First-principles data

SnS (space group #62) by PBEsol → cell volume per atom 23.4 A^3/atom; vs expt.: volume 24.31 Å³/atom (diffraction)
IrPtSi<sub>2</sub>(010) (space group #11), 7.1 Å film by PBEsol → average nearest-neighbor distance ⟨d<sub>NN</sub>⟩ 2.345 Å, distance between the top and bottom atomic planes of the slab 5.344 Å, shortest interatomic distance 2.303 Å
ScInGa2O6 (space group P-3m1) by SevenNet-l3i5 (machine-learned potential) (remark: without LO-TO splitting) → maximum zone-center phonon frequency (no LO-TO splitting) 630 1/cm
ordered LiAgCl<sub>1.5</sub>Br<sub>0.5</sub>(11-20) (space group #160), 3.8 Å film by PBEsol → IP 6.43 eV
tetragonal Na3PS4 (space group P-421c) by PBE → static k value 9.8
La (space group I4/mmm), Zr substituting for La, 1 in 36 by WC (remark: doubtful: it includes the strain energy of another functional's geometry) → ΔE<sub>sub</sub> 0.51 eV
TaWMo2P4 (space group Amm2) by MACE-MPA-0 (machine-learned potential) → shear modulus (VRH average) 140.3 GPa, Young's modulus (Voigt–Reuss–Hill average) 352.2 GPa, VRH Poisson's ratio 0.256
Hf4SeS7, sheet by PBEsol → IP 6.22 eV
Hg<sub>3</sub>AsSe<sub>3</sub>SI (space group #186) by PBE+D3(BJ) → calculated min. direct gap 1.247 eV
ordered Al<sub>1.5</sub>Ga<sub>0.5</sub>O<sub>3</sub> (space group #8), N dopant on an O site (site 3 of 6), 1 in 24 by PBE → net spin magnetisation per cell 1 μB, largest on-site spin moment 0.459 μB
AgAlTe<sub>2</sub>(110) (space group #122), 8.8 Å film by HSE06@PBE → calculated min. direct gap 2.230 eV; vs expt.: bulk AgAlTe2 (chalcopyrite, I-42d): band gap 2.27 eV (direct)
ordered In<sub>0.5</sub>Ga<sub>0.5</sub>AlO<sub>3</sub> (space group #8) by HSE06 → calculated band gap 3.88 eV
PdNiAlBi(110) (space group #31), 10.5 Å film by MACE-MPA-0 (machine-learned potential) → surface energy 0.84 J/m2
Bi<sub>2</sub>SbAsS<sub>4</sub>I<sub>4</sub> (space group #6) by GLLB-SC (remark: doubtful) → m<sub>h</sub>* (harmonic average over directions) 0.774 mₑ
RhPb<sub>2</sub>(101) (space group #140), 11.0 Å film by PBEsol → average DOS within approximately ±0.2 eV of the Fermi level 0.627 states/eV per atom
GeSb<sub>2</sub>Se<sub>2</sub>Te<sub>2</sub> (space group #166) by MACE-MPA-0 (machine-learned potential) → shear modulus (VRH average) 11.37 GPa, Young's modulus (Voigt–Reuss–Hill average) 31.40 GPa, elastic constant C<sub>11</sub> 63.98 GPa, elastic constant C<sub>12</sub> 30.57 GPa, elastic constant C<sub>13</sub> 37.92 GPa, elastic constant C<sub>33</sub> 56.00 GPa
YGaAlN<sub>3</sub> (space group #8) by PBE → Debye characteristic temperature from elastic data 525.3 K
high-pressure rhombohedral KO<sub>3</sub>Cl(11-20), 8.6 Å film by PBEsol → IP 6.48 eV
NaYS<sub>2</sub> (space group #166) by HSE06 → calculated maximum bandgap in the neighbourhood of the Fermi energy 3.272 eV, calculated energy of the lowest unoccupied state relative to the highest occupied state 3.272 eV; vs expt.: NaYS2 (R-3m): band gap 4.01 eV (doped, band edge in photoluminescence excitation)
PbWS<sub>4</sub>(001) (space group #88), 11.6 Å film by r2SCAN → calculated band gap 1.10 eV
vacancy-ordered double perovskite Cs2PbCl6 (space group Fm-3m) by PBE0@PBE → calculated band gap 3.28 eV
ScAl2In3N6 (space group P2/m) by r2SCAN → mean interatomic distance between scandium and its 6 nearest neighbouring atoms 2.211 Å, mean interatomic distance between aluminum and its 6 nearest neighbouring atoms 2.175 Å
YVAl<sub>6</sub>(100) (space group #107), 8.0 Å film by PBEsol → WF 4.21 eV
GeSi5 (space group I-4m2) by PBEsol → cell volume per atom 20.5 A^3/atom